[r2SCAN] RbLaSe2 [R-3m]: volume = 34.3 A^3/atom; vs lab value: volume 33.60 Å³/atom (153 K, diffraction)
[vdW-DF2] rubidium sodium iridium fluoride (RbNaIrF₆) [#149]: formation energy from the elements = -2.40 eV atom⁻¹
[PBEsol0] orthorhombic iron disilicide: computed smallest valence-to-conduction band gap at the same k-point = 2.448 eV; vs lab value: smallest direct gap 0.87 eV (β, 77 K, optical measurements)
[SevenNet-0 (machine-learned potential)] iron cobalt boride (FeCoB₂) [#38]: formation energy from the elements = -0.41 eV atom⁻¹
[HSE03] intermetallic Mn₅Mo₂ [#139]: computed band gap = 0.00 eV
[SevenNet-0 (machine-learned potential)] Ca₃SeTe₂ [#164]: volume = 30.8 A^3/atom
[PBEsol] intermetallic Ni₅Cu₇ [#156]: formation energy from the elements = 0.02 eV atom⁻¹
[PBEsol] Co9ZnGa2 [P4/mmm]: computed band gap = 0.00 eV
[PBEsol] ZrAuCuIn [F-43m], on the lattice of ZrRhCuIn: average DOS within approximately ±0.2 eV of the Fermi level = 0.351 states/eV per atom, mean carrier speed at the Fermi energy = 6.377 10⁵ m/s
[LDA+SOC] intermetallic FeAlSn [#107]: magnetization M = 0.32 μB per atom
[PBEsol] Li2PbI4 [Imma]: electron band mass = 0.16 m₀
[rVV10] vanadium rhenium sulfide (V₂ReS₆) [#8], +0.75% uniaxial strain along [010]: average DOS within approximately ±0.2 eV of the Fermi level = 0.468 states/eV per atom, E(ε) − E(0) = 0.512 meV/atom, uniaxial stress (+ tensile, − compressive) = 1.290 GPa
[HSE06] triiron boride [#121], +3% biaxial strain in the (001) plane, other dimensions held: average DOS within approximately ±0.4 eV of the Fermi level = 0.312 states/eV per atom, spin polarization near the Fermi level = -37.22 %, largest local spin magnetic moment μ_spin = 2.980 Bohr magnetons
[r2SCAN] hafnium tungsten vanadium carbide (HfWV₂C₄) [#12]: θ_D from the mean sound velocity = 660.8 K
[HSE06] Ti2MoGe6 [C222], -1% biaxial strain in the (001) plane: computed band gap = 0.00 eV
[PET-OMat-S (machine-learned potential)] ordered Hf₀.₅Ti₁.₅P [#107]: bulk modulus K = 149 GPa
[LDA] Sr2Ag2PSb [P-6m2], at 0.5 GPa: average DOS within approximately ±0.2 eV of the Fermi level = 0.040 states/eV per atom
[PBEsol] NiAs-type titanium monoantimonide [#194] (remark: doubtful): mean carrier speed at the Fermi energy = 1.934 10⁵ m/s
[HSEsol] AgTePSe [#160]: computed smallest valence-to-conduction band gap at the same k-point = 0.325 eV
[MACE-MPA-0 (machine-learned potential)] Ta [Fm-3m] (remark: doubtful: the cell is unstable against strain in DFT): C11 = 85.89 GPa, C12 = 230.7 GPa, C44 = -9.11 GPa
[evGW0@r2SCAN] Hf₃ZrS₅Se₃ [#156]: computed smallest valence-to-conduction band gap at the same k-point = 1.992 eV
[r2SCAN] silver hafnium tungsten oxide (Ag₂HfWO₆) [#225]: hole effective mass (harmonic mean over directions) = 1.742 m₀
[rVV10] Ti₂Ir₂Co₂CdGa [#115]: volume = 14.6 A^3/atom
[SevenNet-0 (machine-learned potential)] Ba₂HfGeO₆ [#123]: C44 = 106.1 GPa, isotropic Poisson ratio (VRH) = 0.245, longitudinal acoustic velocity (polycrystalline average) = 6.124 km/s, polycrystalline transverse sound velocity = 3.559 km/s, θ_D from the mean sound velocity = 491.9 K
[HSE06] iron zinc indium nitride (FeZn₂InN) [#123] (remark: not the ground state): average DOS within approximately ±0.2 eV of the Fermi level = 0.341 states/eV per atom, spin polarization near the Fermi level = -14.27 %, largest local spin magnetic moment μ_spin = 3.187 Bohr magnetons
[r2SCAN] ordered Hf₀.₇₅Zr₀.₂₅O₂ [#8]: electron band mass = 0.97 m₀
[r2SCAN+rVV10] silicon diselenide [#14]: computed band gap = 2.66 eV; vs lab value: SiSe2 (phase not stated): band gap 2.4 eV
[PBEsol] barium sulfide [#194]: bulk modulus K = 45 GPa; vs lab value: BaS (Fm-3m): bulk modulus 55.1 GPa (powder, isothermal, pressure derivative assumed 5.5, static compression)
[r2SCAN] zinc tungstate [#88]: formation energy from the elements = -2.02 eV atom⁻¹; vs lab value: ZnWO4 (monoclinic, P2/c): formation enthalpy -1230.9 kJ/mol (298 K)
[HSE06] intermetallic W₂Co₂NiRh [#5], -0.8% biaxial strain in the (001) plane: volume = 12.4 A^3/atom
[PBEsol] Ti₁₀B₅CSi₄ [#6], -0.5% uniaxial strain along [100]: volume = 12.9 A^3/atom
[r2SCAN] intermetallic Zr₂Cu₃Ga [#69] (remark: doubtful): mean nearest-neighbor separation = 2.606 Å, a-axis length = 5.957 Å, unit-cell edge length b = 8.575 Å, unit-cell parameter c = 14.84 Å, mean Cu-site bond distance (CN = 3) = 2.475 Å